First-principles data

PBEsol+DMFT gives Ni<sub>2</sub>ZrGe<sub>2</sub> (space group I4/mmm, no. 139) a largest lasting moment of a d shell in the paramagnet of 0.066 μB, a largest instantaneous moment of a d shell of 0.970 μB and a mass enhancement of the quasiparticles of 1.181.

MACE-MPA-0 (machine-learned potential) predicts that stannite Cu<sub>2</sub>HgSnS<sub>4</sub> (-0.8% strain applied along the [100] axis) has a lowest optical phonon at the zone centre (negative if imaginary) of 45.22 cm⁻¹.

GGA-PBEsol predicts that Pt2Te (space group P63/mmc) has a formation energy of -0.16 eV per atom.

r2SCAN+SOC predicts that Sc<sub>4</sub>Au<sub>4</sub>CuAg<sub>3</sub> (space group I4mm, no. 107) has a density of states within about 0.4 eV of the Fermi level of 0.339 states/eV per atom and an energy of mixing from ScAuAg and ScAuCu in the P4/mmm structure of 8.399 meV/atom.

r²SCAN predicts that Hf<sub>2</sub>ZrTi<sub>3</sub>N<sub>6</sub> (space group C2/m, no. 12) (pressurized to 12 GPa) (remark: without LO-TO splitting) has a highest zone-center phonon of 585 cm⁻¹.

HSE gives LiAgAl<sub>2</sub> (space group P4/mmm, no. 123) a theoretical band gap of 0.00 eV.

WC predicts that MgCd<sub>4</sub>S<sub>3</sub>Te<sub>2</sub> (space group I-4m2, no. 119) (remark: doubtful: it includes the strain energy of another functional's geometry) has a formation energy of -0.59 eV per atom.

B1WC gives Rb<sub>2</sub>AuCuSe<sub>2</sub> (space group C2/m, no. 12) (in the Rb<sub>2</sub>AuCuTe<sub>2</sub> lattice) a theoretical smallest direct gap of 2.417 eV.

GGA-PBEsol gives TiAuAl2 (space group P4/mmm) a bulk modulus of 136 GPa.

DFT-LDA predicts that Ta2V3Mo (space group R-3m) has a volume of 14.8 Å³ per atom.

MACE-MPA-0 (machine-learned potential) predicts that Ca<sub>2</sub>MgS<sub>3</sub> (space group Immm, no. 71) (remark: without LO-TO splitting) has a highest zone-center phonon of 259 cm⁻¹.

As measured, LaOF (P4/nmm) has a volume of 16.32 Å³/atom (diffraction). r²SCAN gives LaOF (space group P4/nmm) a volume of 14.2 Å³ per atom.

Experiment gives unstrained MnAlGe (Cu2Sb type, P4/nmm) a saturation moment per atom of 0.567 μB (spontaneous moment). WC gives Cu2Sb-type MnAlGe (space group P4/nmm, no. 129) (+2% strain applied along the [001] axis) a magnetic moment of 0.71 μB per atom.

PET-MAD-S 1.6 (machine-learned potential) gives AuZn2Ga (space group P4/mmm) a lowest optical phonon at the zone centre (negative if imaginary) of 53.26 cm⁻¹.

r2SCAN+SOC gives Pt<sub>7</sub>Ga (space group Fm-3m, no. 225) (in the Rh<sub>7</sub>Ga lattice) (remark: doubtful) a density of states within about 0.2 eV of the Fermi level of 0.917 states/eV per atom.

mBJ predicts that Mg6ZnSe3Te4 (space group R3m) has an electron effective mass of 0.24 electron masses.

GGA-PBEsol gives K2NaNbO4 (space group I-4) (remark: without LO-TO splitting) a highest zone-center phonon of 804 cm⁻¹.

GGA-PBEsol predicts that LuZnAsO (space group P4/nmm, no. 129) has a bulk modulus of 86 GPa.

SevenNet-0 (machine-learned potential) predicts that CsAgAlF<sub>6</sub> (space group C2, no. 5) (remark: doubtful) has a lowest optical phonon at the zone centre (negative if imaginary) of 57.35 cm⁻¹.

SevenNet-0+D3(BJ) (machine-learned potential) gives SrLa<sub>2</sub>Te<sub>2</sub>F<sub>4</sub> (space group I4/mmm, no. 139) a lowest optical phonon at the zone centre (negative if imaginary) of 52.78 cm⁻¹.

GGA-PBEsol predicts that ZnCN<sub>2</sub> (space group I-42d, no. 122) (uniaxial ε_[110] = -1.5%, ε<sub>⊥</sub> = 0) has a lowest optical phonon at the zone centre (negative if imaginary) of 54.05 cm⁻¹, a mean electronic relative permittivity of 3.728 and a long-wavelength refractive index (mean over directions) of 1.931.

optPBE-vdW gives KHCl2 (space group R-3m) a formation energy of -1.36 eV per atom.

GGA-PBEsol predicts that Ti<sub>2</sub>CoPb (space group F-43m, no. 216) (in the Ti<sub>2</sub>CoAl lattice) has a magnetic moment of 0.73 μB per atom.

optB88-vdW gives ordered Sr<sub>0.5</sub>Ca<sub>0.5</sub>Te (space group P4/mmm, no. 123) a volume of 35.1 Å³ per atom.

r²SCAN gives Ti<sub>8</sub>Pb<sub>3</sub>Ge (space group Imm2, no. 44) a density of 8.210 g/cm³, a mean distance to the nearest neighbour of 2.703 Å, a lattice constant a of 4.726 Å, a lattice constant b of 11.26 Å, a lattice constant c of 8.185 Å and a mean distance from Ge to its 11 nearest neighbours of 2.852 Å.

DFT-LDA predicts that OsIn<sub>3</sub> (space group P4<sub>2</sub>/mnm, no. 136) has an electron effective mass of 0.58 electron masses.

r2SCAN+D3(BJ) gives baddeleyite-type NbNO (space group P21/c) (+1.5% biaxial strain in the (010) plane, other dimensions held) a lowest optical phonon at the zone centre (negative if imaginary) of 153.6 cm⁻¹, a mean electronic relative permittivity of 9.336 and a long-wavelength refractive index (mean over directions) of 3.055.

SevenNet-0 (machine-learned potential) predicts that TiVNb<sub>2</sub>O<sub>8</sub> (space group Immm, no. 71) has an elastic Debye temperature of 504.7 K.

r²SCAN predicts that Rb<sub>2</sub>NaLiBr<sub>4</sub> (space group P4mm, no. 99) has a formation energy of -1.93 eV per atom.

r²SCAN predicts that K<sub>4</sub>PdPtS<sub>4</sub> (space group Cm, no. 8) has a mean electronic relative permittivity of 4.954 and a long-wavelength refractive index (mean over directions) of 2.226.

rVV10 gives hcp Ar a lowest optical phonon at the zone centre (negative if imaginary) of 50.48 cm⁻¹.

r2SCAN+rVV10 gives Sn<sub>5</sub>Pb<sub>3</sub>O<sub>12</sub> (space group P1, no. 1) a volume of 14.6 Å³ per atom.